First-principles data

VCo6Ge in P4/mmm
functional: PBEsol+DMFT
maximum long-time d-shell magnetic moment in the paramagnetic phase: 0.901 μB
largest instantaneous d-electron local moment: 1.847 μB
quasiparticle mass renormalization: 1.821

MgHg2WN4 in I-42m
functional: HSE
calculated minimum direct energy gap: 2.036 eV

PtSeO4 in Cmcm, at p = 2.5 GPa
functional: r²SCAN
calculated energy gap: 0.58 eV

COS in R3m, at p = 1 GPa
functional: rVV10
remark: without LO-TO splitting
maximum zone-center phonon frequency (no LO-TO splitting): 1960 1/cm
experiment: COS (R3m): highest zone-centre phonon = 2004 cm⁻¹ (film, 65 K, infrared transmission at normal incidence)